Simulation summary

HSE06 predicts that monoclinic Cr2Ga2SeS5 (Cm, #8) (ferromagnetically ordered) has a net magnetic moment of 0.60 μB per atom. r²SCAN gives tetragonal NiCo6Ag (P4/mmm, #123) a net magnetic moment of 1.52 μB per atom. SG4 gives orthorhombic BaAuSn (Pnma, #62) a formation energy of -0.73 eV per atom. r²SCAN gives trigonal Nb3SnS5Se3 (P3m1, #156) (under 2 GPa pressure) a density of states within about 0.4 eV of the Fermi level of 0.475 states/eV per atom. TM predicts that trigonal W2Sn3S6Se4 (P3m1, #156) has a density of states within about 0.4 eV of the Fermi level of 0.243 states/eV per atom. GFN1-xTB (tight binding) gives HgPb3Se2Te2 (Cmmm) (remark: without LO-TO splitting) a highest zone-center phonon frequency of 178 cm⁻¹. r2SCAN+D3(BJ) predicts that C8H5ClN4 (P-1) (+0.5% biaxial strain in the (001) plane) has a lattice constant a of 3.709 Å, a lattice constant b of 9.924 Å, a lattice constant c of 11.23 Å, a density of 1.605 g/cm³, a mean distance to the nearest neighbour of 1.219 Å and a shortest distance from C to its first shell of neighbours of 1.081 Å. When C8H5ClN4 (P-1) is measured, a = 3.755, b = 10.098, c = 11.314 Å (187 K, X-ray diffraction, on the paper's own axes). r²SCAN predicts that AuAgCl5 (C2/m) has a formation energy of -0.45 eV per atom. LDA gives InBN2 (P3m1) (remark: doubtful: it includes the strain energy of another functional's geometry) a formation energy of 0.52 eV per atom. r²SCAN gives monoclinic La4CoAg2 (C2/m, #12) (under 4 GPa pressure) a density of states within about 0.2 eV of the Fermi level of 0.882 states/eV per atom. PET-OMAD-S+D3(BJ) (machine-learned potential) predicts that orthorhombic CuHg2AlTe4 (Pmn21, #31) (uniaxial strain ∥ [100]: -1%) has an energy relative to the unstrained cell of 0.396 meV/atom and a uniaxial stress, positive in tension of -0.426 GPa. PBEsol predicts that Au8In2Bi (P-1) has a formation energy of -0.06 eV per atom.